DFT results

| crystal | space group | system | method | remark | result | measured |
|---|---|---|---|---|---|---|
| rutile GeO2 | P42/mnm | neutral O interstitial, 24-atom cell | HSE06@PBE | - | theoretical largest eigenvalue gap in the neighborhood of the Fermi level 3.039 eV; theoretical HOMO-LUMO energy gap ΔEHL 3.039 eV | undoped GeO2 (rutile, P42/mnm): optical gap = 5.35 eV (direct-allowed transition) |
| MgInAlO4 | Imma | - | r2SCAN | - | theoretical largest eigenvalue gap in the neighborhood of the Fermi level 3.382 eV; theoretical HOMO-LUMO energy gap ΔEHL 3.382 eV | - |
| Li₆SbAsO₈ | P2, no. 3 | neutral missing O atom (v_O) (next to 1 As), 32-atom cell | LAK | - | theoretical largest eigenvalue gap in the neighborhood of the Fermi level 3.462 eV; theoretical HOMO-LUMO energy gap ΔEHL 3.462 eV | - |
| Mg₃ZnO₄ | R3̄m, no. 166 | - | PBE | - | theoretical largest eigenvalue gap in the neighborhood of the Fermi level 2.370 eV; theoretical HOMO-LUMO energy gap ΔEHL 2.370 eV | - |
| MgZnO2 | P-4m2 | In substituting for Mg, 1 in 8 | WC | - | theoretical largest eigenvalue gap in the neighborhood of the Fermi level 1.484 eV; theoretical HOMO-LUMO energy gap ΔEHL 0.000 eV | Mg0.5Zn0.5O (alloy): band gap = 4.5 eV (film, metastable solid solution) |
| WMo₃Se₆Te₂ | P3m1, no. 156 | neutral Te-on-Se antisite defect (Te_Se) (site 3 of 6), 36-atom cell | PBE0@PBE | - | theoretical largest eigenvalue gap in the neighborhood of the Fermi level 1.746 eV; theoretical HOMO-LUMO energy gap ΔEHL 1.746 eV | - |
| In₂GaAlP₄ | P3m1, no. 156 | - | PBE | - | theoretical largest eigenvalue gap in the neighborhood of the Fermi level 0.927 eV; theoretical HOMO-LUMO energy gap ΔEHL 0.927 eV | Al0.25Ga0.25In0.5P (alloy, F-43m): band gap = 2.25 eV (disordered alloy, at direct-indirect crossover composition) |
| Na₄Br₃Cl | Pm3̄m, no. 221 | - | PBEsol | - | theoretical largest eigenvalue gap in the neighborhood of the Fermi level 4.071 eV; theoretical HOMO-LUMO energy gap ΔEHL 4.071 eV | - |
| W₂SSe₃ | P3m1, no. 156 | - | r²SCAN+rVV10 | - | theoretical largest eigenvalue gap in the neighborhood of the Fermi level 0.913 eV; theoretical HOMO-LUMO energy gap ΔEHL 0.913 eV | - |
| Li₄H₃ZnN₃ | Imm2, no. 44 | substitutional C impurity at the N site (C_N) (site 1 of 2), 8.33% C | PBE+D3(BJ) | - | theoretical largest eigenvalue gap in the neighborhood of the Fermi level 1.616 eV; theoretical HOMO-LUMO energy gap ΔEHL 0.022 eV | - |
| calcite (CaCO₃) | - | - | HSE06@PBE | - | theoretical largest eigenvalue gap in the neighborhood of the Fermi level 7.223 eV; theoretical HOMO-LUMO energy gap ΔEHL 7.223 eV | - |
| cristobalite-type BPO4 | I-4 | Cd substituting for B, 1 in 5 | vdW-DF-cx | - | theoretical largest eigenvalue gap in the neighborhood of the Fermi level 5.301 eV; theoretical HOMO-LUMO energy gap ΔEHL 0.000 eV | - |
| Ba3Hf2SnO9 | P4/mmm | - | SCAN | - | theoretical largest eigenvalue gap in the neighborhood of the Fermi level 3.326 eV; theoretical HOMO-LUMO energy gap ΔEHL 3.326 eV | - |
| GaIn₆P₇ | R3m, no. 160 | neutral missing P atom (v_P) (site 1 of 7), 42-atom cell | r²SCANh | - | theoretical largest eigenvalue gap in the neighborhood of the Fermi level 0.340 eV; theoretical HOMO-LUMO energy gap ΔEHL 0.000 eV; largest atomic spin magnetic moment 0.070 μB | - |
| Sn2GeSiO8 | P2 | Al substituting for Ge, 1 in 4 | HSE06 | - | theoretical largest eigenvalue gap in the neighborhood of the Fermi level 3.497 eV; theoretical HOMO-LUMO energy gap ΔEHL 0.280 eV; total spin magnetic moment of the cell 1 μB; largest atomic spin magnetic moment 0.218 μB | - |
| SiC₇ | P4̄2m, no. 111 | neutral missing Si atom (v_Si), under +0.8% of biaxial strain in the (001) plane, 32-atom cell | HSE06 | doubtful | theoretical largest eigenvalue gap in the neighborhood of the Fermi level 0.790 eV | - |
| La3AgSiS7 | P63 | P substituting for S (site 1 of 3), 7.14% P | HSEsol | - | theoretical largest eigenvalue gap in the neighborhood of the Fermi level 1.889 eV; theoretical HOMO-LUMO energy gap ΔEHL 0.000 eV; total spin magnetic moment of the cell 1 μB; largest atomic spin magnetic moment 0.318 μB | - |
| HgZn₃S₃Se | P3m1, no. 156 | - | HSE06@PBE | - | theoretical largest eigenvalue gap in the neighborhood of the Fermi level 1.898 eV; theoretical HOMO-LUMO energy gap ΔEHL 1.898 eV | - |
| Al₂AsSb | R3m, no. 160 | - | PBE0 | - | theoretical largest eigenvalue gap in the neighborhood of the Fermi level 1.938 eV; theoretical HOMO-LUMO energy gap ΔEHL 1.938 eV | - |
| CdSe | Cmc2₁, no. 36 | under -0.8% of biaxial strain in the (11-20) plane | PBE | - | theoretical largest eigenvalue gap in the neighborhood of the Fermi level 0.636 eV; theoretical HOMO-LUMO energy gap ΔEHL 0.636 eV | unstrained CdSe (phase not stated): band gap = 1.74 eV (bulk material) |
| 2H-SnS₂ | P3̄m1, no. 164 | - | HSE06 | - | theoretical largest eigenvalue gap in the neighborhood of the Fermi level 2.342 eV; theoretical HOMO-LUMO energy gap ΔEHL 2.342 eV | band gap = 2.21 eV (CdI2 type, single crystal, 300 K, indirect, allowed transitions, optical absorption) |
| Zn₂SSe | R3m, no. 160 | neutral Se-on-S antisite defect (Se_S), 28-atom cell | HSE06@PBE | - | theoretical largest eigenvalue gap in the neighborhood of the Fermi level 2.382 eV; theoretical HOMO-LUMO energy gap ΔEHL 2.382 eV | - |
| ScAlN2 | Pna21 | neutral N vacancy (site 2 of 2), 32-atom cell | r2SCAN | - | theoretical largest eigenvalue gap in the neighborhood of the Fermi level 1.331 eV; theoretical HOMO-LUMO energy gap ΔEHL 0.592 eV | - |
| SnSi₅C₆ | P31m, no. 157 | neutral C-on-Si antisite defect (C_Si) (site 2 of 2), 36-atom cell | B3LYP | - | theoretical largest eigenvalue gap in the neighborhood of the Fermi level 3.828 eV; theoretical HOMO-LUMO energy gap ΔEHL 3.828 eV | - |
| Mg₃ZnS₄ | Pm3̄m, no. 221 | neutral interstitial Zn (Znᵢ), 32-atom cell | HSE03 | - | theoretical largest eigenvalue gap in the neighborhood of the Fermi level 0.441 eV; theoretical HOMO-LUMO energy gap ΔEHL 0.441 eV | - |
| MoO₃ | - | substitutional Ta impurity at the Mo site (Ta_Mo) in a sheet, 25% Ta | HSE06@PBE | doubtful | theoretical largest eigenvalue gap in the neighborhood of the Fermi level 1.895 eV | - |
| TiO₂ | C2, no. 5 | substitutional Cl impurity at the O site (Cl_O) (site 3 of 5), 1 in 16 | HSE06 | - | theoretical largest eigenvalue gap in the neighborhood of the Fermi level 3.758 eV; theoretical HOMO-LUMO energy gap ΔEHL 1.063 eV; total spin magnetic moment of the cell 1 μB; largest atomic spin magnetic moment 0.491 μB | undoped TiO2 (phase not stated): band gap = 3.0 eV (298 K) |
| MnGeO₃ ilmenite | - | substitutional Bi impurity at the Ge site (Bi_Ge), 1 in 8 | PBEsol+U | - | theoretical largest eigenvalue gap in the neighborhood of the Fermi level 1.592 eV; theoretical HOMO-LUMO energy gap ΔEHL 0.030 eV | - |
| WO₃ | P4̄2₁m, no. 113 | - | PW91 | - | theoretical largest eigenvalue gap in the neighborhood of the Fermi level 0.978 eV; theoretical HOMO-LUMO energy gap ΔEHL 0.978 eV | WO3 (phase not stated): band gap = 2.8 eV (orthorhombic) |
| β-SiC | - | substitutional Bi impurity at the Si site (Bi_Si), 1 in 16 | HSE06 | - | theoretical largest eigenvalue gap in the neighborhood of the Fermi level 2.198 eV; theoretical HOMO-LUMO energy gap ΔEHL 0.000 eV | undoped SiC (3C, zincblende, F-43m): band gap = 2.4 eV (298 K) |
| Mg3HgO4 | Cmmm | neutral O vacancy (next to 2 Hg and 4 Mg), 32-atom cell | HSEsol | - | theoretical largest eigenvalue gap in the neighborhood of the Fermi level 2.465 eV; theoretical HOMO-LUMO energy gap ΔEHL 2.465 eV | - |
| Ga3AlO6 | Cm | Si substituting for Ga (site 3 of 3), 1 in 9 | PBE+D3(BJ) | - | theoretical largest eigenvalue gap in the neighborhood of the Fermi level 2.563 eV; theoretical HOMO-LUMO energy gap ΔEHL 0.000 eV | Al0.5Ga1.5O3 (alloy, monoclinic beta, C2/m): band gap = 5.15 eV (film, XPS energy loss onset) |